Q: What does PBE give for RbLaS2 in R-3m (-0.8% uniaxial strain along [0001])?
A: The me* is 0.65 m0.

Task: estimate the HSE06@PBE result for monoclinic Mg2Cd2SeTe3 in Cm ([001] axis strained uniaxially by -1.6%).
Answer: calculated minimum vertical band gap 1.958 eV

Q: What does PET-OMat-S (machine-learned potential) give for rhombohedral Rb2Na2PCl in R-3m?
A: The minimum optical phonon frequency ω_min at the Γ point (imaginary modes negative) is -73.41 cm-1.

Q: What does PBEsol give for GdRh3B in Pm-3m (+3% shear strain between [110] and [001])?
A: The net spin moment is 1.40 μB per atom.
Measurements on unstrained GdRh3B (cubic perovskite, Pm-3m) find a saturation moment per atom of 1.384 μB (powder, in a saturating field, SQUID magnetometry).

Q: What does PBE give for trigonal Hf2ZrMoN4 in P3m1?
A: The electronic density of states near the Fermi level (within about 0.2 eV) is 0.383 states/eV per atom.

Task: estimate the PBEsol result for tetragonal Ca2In3As3 in P4mm ([110] axis strained uniaxially by -0.5%).
Answer: a-axis length 4.419 Å, c lattice constant 9.438 Å, ρ 5.851 g/cm³, avg. NN distance rNN 2.967 Å, smallest first-neighbour distance of calcium 3.007 Å and maximum first-shell bond length around calcium 3.591 Å

Q: What does PET-OMat-S (machine-learned potential) give for monoclinic Au3Ag2In2Sb3 in C2/m?
A: The mean atomic volume is 24.4 Å³/atom.

Q: What does PET-MAD-S 1.6 (machine-learned potential) give for orthorhombic TiSi in Cmmm?
A: The mean atomic volume is 14.5 Å³/atom.

Q: What does WC give for tetragonal CoPt2Ni3Si6 in P4mm (remark: doubtful: it includes the strain energy of another functional's geometry)?
A: The formation energy per atom is -0.54 eV per atom.

Q: What does PBEsol give for monoclinic Si2CGe in Cm?
A: The mean atomic volume is 14.9 Å³/atom.

Task: estimate the revPBE result for monoclinic In3GaAl2N6 in Cm.
Answer: hole effective mass mh* harmonically averaged over directions 0.359 m0

Task: estimate the SevenNet-0 (machine-learned potential) result for trigonal Li3LaPAs in P3m1.
Answer: c44 31.30 GPa, Voigt-Reuss-Hill Poisson ratio ν_VRH 0.267, polycrystalline longitudinal sound velocity 5.081 km s⁻¹, S-wave velocity of the polycrystalline material 2.865 km s⁻¹ and ΘD (elastic) 356.9 K

Task: estimate the GFN1-xTB (tight binding) result for rhombohedral B6N5P in R3 (ε_biax = -1.2% in the (0001) plane).
Answer: mean atomic volume 6.7 Å³/atom

Task: estimate the PBEsol result for rhombohedral YAlN2 in R-3m (remark: without LO-TO splitting).
Answer: highest-frequency Γ mode without LO–TO splitting 622 cm-1

Task: estimate the PET-OMat-S (machine-learned potential) result for CsCl-type LaHg.
Answer: mean atomic volume 29.9 Å³/atom
In the lab, it shows a volume of 28.85 Å³/atom (diffraction).

Q: What does PET-OMAD-S (machine-learned potential) give for ScF3 in Pm-3m?
A: The bulk modulus B is 93 GPa.
Measurements on it find a bulk modulus of 61 GPa (290 K, neutron powder diffraction).

Task: estimate the PBE result for LiPt4Au2Cd in Pmmm (+2.4% biaxial strain in the (001) plane, other dimensions held).
Answer: electronic density of states near the Fermi level (within about 0.2 eV) 0.510 states/eV per atom, total energy per atom referenced to zero strain 18.78 meV per atom and mean biaxial stress (tension positive) 7.089 GPa

Task: estimate the WC result for NbMnSi in P-62m.
Answer: net spin moment 0.25 μB per atom

Task: estimate the PBEsol result for a sheet of HfSnS2Se2 (+3% biaxial strain in its plane).
Answer: calculated band gap 0.15 eV

Q: What does r²SCAN give for W4N3 in I4/mmm?
A: The electronic density of states near the Fermi level (within about 0.2 eV) is 0.665 states/eV per atom.

Q: What does RPBE give for Fe2PtNi in P2/m (+1.5% biaxial strain in the (001) plane)?
A: The net spin moment is 1.67 μB per atom.

Q: What does PBEsol give for cubic Ti2C?
A: The bulk modulus B is 150 GPa.

Q: What does r²SCAN give for tetragonal Sr5Cr2BiO10 in I4/mmm?
A: The net spin moment is 0.00 μB per atom.

Task: estimate the SevenNet-0 (machine-learned potential) result for tetragonal HfVO4 in I-4m2.
Answer: minimum optical phonon frequency ω_min at the Γ point (imaginary modes negative) -232.1 cm-1

Task: estimate the PBE result for PdCoPt3Ni3 in Pmm2.
Answer: formation energy per atom -0.06 eV per atom

Q: What does PET-OMat-S (machine-learned potential) give for cubic Rb2TeI6 (remark: without LO-TO splitting)?
A: The highest-frequency Γ mode without LO–TO splitting is 154 cm-1.

Q: What does PBE give for monoclinic W4S5Se3 in Cm (Cm configuration, 35% heteroatomic pairs) (remark: doubtful: it includes the strain energy of another functional's geometry)?
A: The relative energy taking the Cm atomic ordering with 50% unlike-species pairs as zero is 6.903 meV per atom.

Task: estimate the PBE+U result for orthorhombic EuBe2Si2O7 in Pmn21.
Answer: net spin moment 0.58 μB per atom

Q: What does PBEsol give for orthorhombic In3GaN4 in Pmmm (at a pressure of 3 GPa)?
A: The mean atomic volume is 14.1 Å³/atom.

Q: What does r²SCAN give for a 2D slab of MnCrS2Br2?
A: The electronic density of states near the Fermi level (within about 0.2 eV) is 0.292 states/eV per atom, the spin polarization around the Fermi energy is 100 % and the highest spin magnetic moment among all atomic sites is 3.721 Bohr magnetons.

Q: What does PBE give for orthorhombic Nb3CN2 in Pmmn (ε_biax = -1% in the (001) plane)?
A: The maximum first-shell bond length around carbon is 2.196 Å and the perpendicular strain ε⊥ along the (001) normal is 0.897 %.

Q: What does PBE+U give for a 2D slab of FeOCl (remark: not the ground state)?
A: The net spin moment is 1.67 μB per atom.